Task: estimate the PET-OMat-S (machine-learned potential) result for InGa3As2Sb2 in Amm2.
Answer: Debye temperature from elastic constants 250.2 K

Q: What does PBEsol give for Al5N4As in I-4?
A: The Debye temperature from elastic constants is 703.5 K.

Q: What does PBE give for Ga3ScO6 in R3?
A: The Debye temperature from elastic constants is 572.2 K.

Q: What does PBEsol give for Mg in Fm-3m?
A: The Debye temperature from elastic constants is 345.8 K.
In the lab, Mg (P63/mmc) shows a Debye temperature of 396 K (calorimetric, low-temperature specific heat).

Q: What does PET-OMat-S (machine-learned potential) give for Mo4AlSe8 in R3m (remark: doubtful)?
A: The Debye temperature from elastic constants is 307.0 K.

Q: What does PBE give for paraelectric hexagonal YGaO3?
A: The Debye temperature from elastic constants is 515.3 K.

Task: estimate the PBEsol result for B2SbP in P-4m2.
Answer: Debye temperature from elastic constants 635.0 K

Task: estimate the AM05 result for InGaAlAs3 in P3m1.
Answer: Debye temperature from elastic constants 308.3 K

Q: What does PET-MAD-S 1.6 (machine-learned potential) give for In4AlBPAs5 in Cm?
A: The Debye temperature from elastic constants is 289.1 K.

Task: estimate the PBEsol result for β-Si3N4 in P63/m.
Answer: Debye temperature from elastic constants 924.6 K
In experiments on Si3N4 (phase not stated), the Debye temperature is 1150 K.

Task: estimate the PET-OMAD-S (machine-learned potential) result for In2GaN2As in Imm2.
Answer: Debye temperature from elastic constants 321.0 K

Q: What does LDA give for wurtzite GaAs?
A: The Debye temperature from elastic constants is 339.6 K.
Experimentally, GaAs (F-43m) has a Debye temperature of 360 K (300 K).

Q: What does PBEsol give for AgTaS3 in R3c?
A: The Debye temperature from elastic constants is 201.8 K.

Q: What does optB88-vdW give for Heusler TiCo2Mn?
A: The Debye temperature from elastic constants is 457.2 K.

Q: What does PBEsol give for AsCuS2 in P3m1?
A: The Debye temperature from elastic constants is 364.1 K.

Q: What does LDA give for ZnSnSSe in P3m1?
A: The Debye temperature from elastic constants is 229.4 K.

Q: What does r2SCAN give for dhcp Al in P63/mmc (started as P63/mmc)?
A: The Debye temperature from elastic constants is 500.2 K.
Experimentally, Al (fcc, Fm-3m) has a Debye temperature of 394 K.

Task: estimate the PET-MAD-S 1.6 (machine-learned potential) result for B2 LaTe.
Answer: Debye temperature from elastic constants 184.8 K
Experimentally, LaTe (Fm-3m) has a Debye temperature of 175 K (calorimetric, low-temperature specific heat).

Q: What does SevenNet-0 (machine-learned potential) give for HfNbO4 in Cmmm?
A: The Debye temperature from elastic constants is 416.0 K.

Task: estimate the PBE result for D022 TiAl3.
Answer: Debye temperature from elastic constants 663.8 K
As measured, TiAl3 (I4/mmm) has a Debye temperature of 681 K (single crystal, 295 K, from elastic constants, ultrasonic velocities).

Task: estimate the PET-OMat-S (machine-learned potential) result for ordered Ge0.125Si0.875 in Amm2.
Answer: Debye temperature from elastic constants 558.4 K

Task: estimate the PBEsol result for AlGa2Sb3 in Imm2 (pressurized to 8 GPa).
Answer: Debye temperature from elastic constants 263.9 K

Q: What does PBEsol give for LiInSe2 in P-4m2?
A: The Debye temperature from elastic constants is 195.5 K.
In the lab, LiInSe2 (Pna21) shows a Debye temperature of 265 K (calorimetric, adiabatic microcalorimetry from 2 K).

Q: What does PBEsol give for C2Si in P3m1?
A: The Debye temperature from elastic constants is 1263 K.